Calculated properties

Formula	Space group	Case	Method	Remark	Result	experiment
orthorhombic Ag₂TlRbTe₂	#51	P2/m-type order, 50% pairs of dissimilar atoms	DFT-HSE06	doubtful: a label or description may not fit the structure that was computed	energy difference ΔE with respect to the P3̄m1 arrangement having 25% dissimilar-atom pairs 9.377 meV/atom	-
D1a Ni₄Mo	-	-	DFT-HSE06	-	calculated VBM–CBM gap 0.00 eV	band gap = 0 eV (metallic, no gap)
tetragonal rutile tin dioxide	-	applied [110]–[001] shear of +0.75%	LAK	-	E_strained − E_unstrained 0.213 meV/atom; shearing stress 0.761 GPa	-
scheelite-type YVO4	I41/a	+1.2% biaxial strain in the (100) plane	DFT-PBEsol	doubtful	CBM effective mass 2.91 m_0	-
tetragonal Mo₅Mn₄Ti	#123	-	DFT-PBEsol	-	polycrystalline shear wave velocity 2.260 km/s; θ_D from elastic constants 320.6 K	-
trigonal RuNiAl₃	#156	-	DFT (LDA)	-	density of states N(E) averaged over approximately E_F ± 0.2 eV 0.604 states/eV per atom	-
Cs2InF5	P4/mmm	+1.5% biaxial strain in the (001) plane	GAM	-	E_strained − E_unstrained 0.691 meV/atom; direction-averaged in-plane stress σ_ip (positive for tension) 0.456 GPa	-
V3W2Al	P4/mmm	-	RPA@r2SCAN	-	heat of formation -0.12 eV per atom	-
tetragonal MnGe₄S₅	#79	ferromagnetic configuration	CAM-B3LYP	-	magnetic moment 0.50 μ_B/atom	-
tetragonal InFe₂Ti	#123	magnetic ordering: 90° spiral	DFT (LDA)	-	density of states N(E) averaged over approximately E_F ± 0.4 eV 1.226 states/eV per atom; maximum local spin moment 0.367 μB	-
Ti4CoCu3	I4mm	+1.6% biaxial strain in the (001) plane	DFT-HSE06	-	density of states N(E) averaged over approximately E_F ± 0.2 eV 0.571 states/eV per atom; E_strained − E_unstrained 3.511 meV/atom; direction-averaged in-plane stress σ_ip (positive for tension) 2.373 GPa	-
Mg2Au2Ga	Immm	-	DFT-r2SCAN	-	density of states N(E) averaged over approximately E_F ± 0.2 eV 0.259 states/eV per atom	-